When monoclinic Ni5Ir (C2/m) is calculated with r2SCAN+rVV10, the atomic volume is 11.2 Å3/atom.

We ran DFT (r2SCAN) on Sc2MgHf (Pmmn) and found that its atomic volume is 23.2 Å3/atom.

When Rh3Cu5 (R-3m) is calculated with DFT (r2SCAN), the atomic volume is 12.6 Å3/atom.

When orthorhombic HfNiAs (Pnma) is calculated with DFT (r2SCAN), the atomic volume is 14.9 Å3/atom.

As measured, HgIn (R-3m) has a volume of 24.25 Å³/atom (diffraction). When HgIn (R-3m) is calculated with r2SCAN+rVV10, the atomic volume is 24.9 Å3/atom.

We ran DFT (r2SCAN) on monoclinic Bi2OF4 (C2/c) and found that its atomic volume is 14.1 Å3/atom.

We ran DFT (r2SCAN) on orthorhombic LaMg4In2 (Pnnm) and found that its atomic volume is 25.1 Å3/atom.

We ran r2SCAN+rVV10 on rhombohedral Y4Mg3Sn (R-3m) and found that its atomic volume is 26.7 Å3/atom.